First-principles data

compound & system & experiment & functional & calculated energy gap [eV] \\
\hline
2H-MoSSe & under biaxial strain of +2% in the (0001) plane & MoSSe (P3m1): optical gap 1.68 eV (film, 1 layer, photoluminescence) & HSE06@PBE & 1.2 \\